| Crystal | Space group | Case | Method | Remark | Result | observed |
|---|---|---|---|---|---|---|
| gamma-copper(I) iodide | F-43m | r2SCAN+rVV10 optimized structure | r2SCAN+rVV10 with independent particles and G0W0's gap | - | electronic contribution to the dielectric constant 5.17 | electronic permittivity 4.84 |
| Zr2TiAu | Ama2 | - | r2SCAN | - | electric field gradient V_zz at Au 1.03 ×10²¹ V/m²; quadrupole asymmetry parameter for gold 0.94 | - |
| TaVNiIr | Pmmm | Mössbauer signal from 193Ir nuclei | r2SCAN | - | quadrupolar splitting for Ir -1.23 mm/s; electric field gradient V_zz at Ir -7.96 ×10²¹ V/m²; quadrupole asymmetry parameter for iridium 0.08 | - |
| Y3FeIn3Ge2 | P-62m | - | r2SCAN+SOC | - | MAE density 0.034 MJ/m³; magneto-crystalline anisotropy energy E_MCA 0.042 meV per magnetic atom | - |
| Cu2InAlSe2S2 | C2 | - | r2SCAN | - | polaronic hole mass 1.4 m0 | - |
| Ni0.75Cu0.25O | Fm-3m | configurationally random alloy | r2SCAN+U | - | ΔE_mix 11.1 meV atom⁻¹; regular solution parameter Ω 0.118 eV per shared site; net magnetic spin moment μ_spin 0.00 μ_B/atom | - |
| LiLa4AuO8 | Cmmm | - | r2SCAN | - | electric field gradient V_zz at Au 23.7 ×10²¹ V/m²; quadrupole asymmetry parameter for gold 0.00 | - |
| trigonal yttrium oxyfluoride | - | O_F, at the defect's most favorable μ limit | r2SCAN with HSE06 band edges | - | defect formation energy ΔH_D,q (q = +2, E_F = E_V) -0.85 eV; defect formation energy ΔH_D,q (q = +1, E_F = E_V) -0.13 eV; defect formation energy ΔH_D,q (q = 0, E_F = E_V) 1.58 eV; defect formation energy ΔH_D,q (q = -1, E_F = E_V) 2.86 eV | - |
| rutile germanium dioxide | P4_2/mnm | Cl_O, at the defect's most favorable μ limit | r2SCAN with HSE06 band edges | further charges may be stable | defect formation energy ΔH_D,q (q = +1, E_F = E_V) 0.98 eV | - |
| P63mc InN(10-10) on P63mc AlN(10-10) | - | - | r2SCAN+rVV10 | - | potential energy step across the interfacial dipole layer 0.27 eV | - |
| ScFe2RuC | P4/mmm | - | r2SCAN+SOC | - | MAE density 0.41 MJ/m³; magneto-crystalline anisotropy energy E_MCA 0.079 meV per magnetic atom | - |
| double perovskite Ba2TmNbO6 | - | W_Nb, at the defect's most favorable μ limit | r2SCAN with HSE06 band edges | further charges may be stable | energy of defect formation with the Fermi level at the gap centre -1.36 eV | - |
| CaAu3Al7 | R-3c | - | r2SCAN | - | absolute value of the nuclear quadrupole coupling constant of gold 146 MHz; max. NQR freq. (Au) 76.3 MHz | - |
| Pb3IrO7 | Cmcm | - | r2SCAN | - | energy separation to the next valence band of the same spin 0.00 eV | - |
| MnP2O8 | C2/c | - | r2SCAN+U | - | Mn root mean square displacement (1D RMSD) at 0 K 0.036 Å; P root mean square displacement (1D RMSD) at 0 K 0.039 Å; O root mean square displacement (1D RMSD) at 0 K 0.057 Å | - |
| BaZn2(PO4)2 | P2_1/c | La_Ba, at the defect's most favorable μ limit | r2SCAN with HSE06 band edges | further charges may be stable | defect formation energy ΔH_D,q (q = +1, E_F = E_V) -2.84 eV | - |
| Rb2NaAl6F21 | C2 | V on Al's site, site 4c at 0.19 0.22 0.31 | r2SCAN with HSE06 band edges | By its imaginary polar vibration the perfect crystal would distort at 0 K, and these numbers are for the undistorted form | zero-phonon line (ZPL) for electron capture at q = +1 5.72 eV; relaxation energy for electron capture in charge state +1 1.63 eV; average vibrational quantum for electron capture by a centre of charge +1 80 meV; lower limit on the Huang–Rhys factor for electron capture by a center of charge +1 20.4; classical energy barrier to non-radiative electron capture by the defect in charge state +1 2.56 eV; photoluminescence peak energy for radiative recombination of a conduction-band electron with the defect in charge state +1 4.09 eV | - |
| MgSiAsP | Cc | - | r2SCAN | - | polaronic hole mass 0.45 m0 | - |
| K2TiSb2Se6 | C2/m | - | r2SCAN+rVV10 shifted to the HSE06 gap | - | linear absorption coefficient (direct transitions, 589 nm) 17 per μm | - |
| barium bismuth niobate (BaBi2Nb2O9) | I4/mmm | electrons in the conduction band | HSE06+SOC | - | thermoelectric power (TEP) at room temperature with doping of 1e+18 per cubic centimetre -507 μV K⁻¹; thermoelectric power (TEP) at room temperature with doping of 1e+19 per cubic centimetre -313 μV K⁻¹; thermoelectric power (TEP) at room temperature with doping of 1e+20 per cubic centimetre -152 μV K⁻¹; thermoelectric power (TEP) at room temperature with doping of 1e+21 per cubic centimetre -45 μV K⁻¹ | - |
| Ba5Sn2Sb | I4/mcm | - | r2SCAN | - | minimum Sn–Sn interatomic distance 3.00 Å; minimum Ba–Sn interatomic distance 3.61 Å; minimum Ba–Sb interatomic distance 3.80 Å | - |
| CdAl4P4Se | R3m | - | HSE06+SOC | - | S (undoped, 900 K) -698 μV K⁻¹ | - |
| sapphire (alumina) | - | (Cl_O + Hf_Al) complex | r2SCAN | the host may rearrange around Cl_O–Hf_Al(-3); some electrons of Cl_O–Hf_Al(-3) may be the host's own; a lower state of Cl_O–Hf_Al(-3) may be missing; the host may rearrange around Cl_O(-1); some electrons of Hf_Al(-2) may be the host's own | binding energy of the complex ((Cl_O-Hf_Al)⁻³ from Cl_O⁻¹ + Hf_Al⁻², energy released on pairing) 1.79 eV | - |
| Cr2IrB2 | Immm | - | r2SCAN | - | absolute value of the nuclear quadrupole coupling constant of iridium 338 MHz; max. NQR freq. (Ir) 183 MHz; quadrupole asymmetry parameter for boron 0.10 | - |